## WSSe in No. 156, +0.75% uniaxial strain along [11-20]
PET-MAD-S 1.6+D3(BJ) (machine-learned potential) results
atomic volume: 19.4 Å³ per atom

## Pd9GdP5 in No. 194
PBE+U results
atomic volume: 17.0 Å³ per atom

## Pt3RbCsS4 in No. 42
MACE-MPA-0+D3(BJ) (machine-learned potential) results
atomic volume: 24.2 Å³ per atom

## SnGeSi in No. 8
DFT (PBEsol) results
atomic volume: 25.3 Å³ per atom

## KCu3MnS4 in P-43m, -0.75% biaxial strain in the (001) plane
MACE-MPA-0 (machine-learned potential) results
atomic volume: 21.1 Å³ per atom

## NbAs in I41md, +2% biaxial strain in the (001) plane
WC results
atomic volume: 17.7 Å³ per atom
observed: unstrained NbAs (I41md): volume 17.39 Å³/atom (diffraction)

## NbBaO2S in No. 123
MACE-MPA-0 (machine-learned potential) results
atomic volume: 17.4 Å³ per atom

## CaFCl in No. 129, +1.5% biaxial strain in the (001) plane
optB88-vdW results
atomic volume: 17.5 Å³ per atom
observed: unstrained CaFCl (P4/nmm): volume 17.23 Å³/atom (diffraction)

## Fe4InAuSe8 in No. 216
DFT (PBEsol) results
atomic volume: 19.2 Å³ per atom

## Te in No. 51
r²SCAN+rVV10 results
atomic volume: 32.2 Å³ per atom
observed: Te (P3121): volume 34.00 Å³/atom (diffraction)

## Zn2MgO3 in No. 164, +1.5% biaxial strain in the (0001) plane
PBE+D3(BJ) results
atomic volume: 9.9 Å³ per atom

## rock-salt HfN in No. 225
PW91 results
atomic volume: 11.8 Å³ per atom
observed: volume 11.53 Å³/atom (diffraction)

## PNbSe4 in No. 65
DFT (PBE) results
atomic volume: 23.6 Å³ per atom

## Fe2Sc2Ba4O9 in No. 69
PBE+U results
atomic volume: 16.8 Å³ per atom

## IrVSi in No. 189
PET-OMat-S (machine-learned potential) results
atomic volume: 14.0 Å³ per atom

## r-BN in No. 160
DFT (LDA) results
atomic volume: 8.7 Å³ per atom
observed: BN (F-43m): volume 5.91 Å³/atom (diffraction)

## VTaO5 in No. 107
DFT (PBE) results
atomic volume: 17.2 Å³ per atom
observed: VTaO5 (Pnma): volume 16.19 Å³/atom (diffraction)

## AlInPAs in No. 156, +4.5% uniaxial strain along [11-20]
PET-MAD-S 1.6 (machine-learned potential) results
atomic volume: 24.8 Å³ per atom

## rhombohedral graphite (C) in No. 166, started as C2/m
optB88-vdW results
atomic volume: 8.7 Å³ per atom
observed: volume 8.74 Å³/atom (diffraction)

## NaCl-type SrSe, -1.2% uniaxial strain along [001]
PBE+D3(BJ) results
atomic volume: 29.6 Å³ per atom
observed: unstrained SrSe (Fm-3m): volume 30.23 Å³/atom (diffraction)

## WTaS2Te2 in No. 187
r²SCAN+D3(BJ) results
atomic volume: 22.2 Å³ per atom

## Sn2ReTaS8 in No. 25
DFT (LDA) results
remark: doubtful: it relaxed to a cell whose proportions differ from the given one's by over 8%
atomic volume: 19.7 Å³ per atom

## SnZr2WTe8 in No. 6, at 4 GPa
rev-vdW-DF2 results
atomic volume: 27.3 Å³ per atom

## Mg2Sb in No. 139
vdW-DF2 results
atomic volume: 25.7 Å³ per atom

## face-centered cubic Cd
PET-MAD-S 1.6 (machine-learned potential) results
atomic volume: 21.3 Å³ per atom
observed: Cd (P63/mmc): volume 21.59 Å³/atom (diffraction)

## GeSi11 in No. 115, +3.6% biaxial strain in the (001) plane
Tersoff (force field) results
atomic volume: 20.9 Å³ per atom

## AuScCl4 in C2/m
PBE+D3(BJ) results
atomic volume: 26.0 Å³ per atom

## NbTaK2O6 in No. 163
DFT (PBE) results
atomic volume: 15.8 Å³ per atom

## Pb4Pt in No. 68
PET-OMat-S (machine-learned potential) results
atomic volume: 29.0 Å³ per atom
observed: Pb4Pt (P4/nbm): volume 26.55 Å³/atom (diffraction)

## PdCo in No. 166, +1.5% biaxial strain in the (10-10) plane
MACE-MPA-0 (machine-learned potential) results
atomic volume: 13.7 Å³ per atom

## MoSnS4 in Cmmm
PET-OMat-S (machine-learned potential) results
atomic volume: 21.8 Å³ per atom

## Al2GaIn3N6 in No. 156, P3m1 order with 12% unlike pairs
PET-OMat-S (machine-learned potential) results
atomic volume: 13.5 Å³ per atom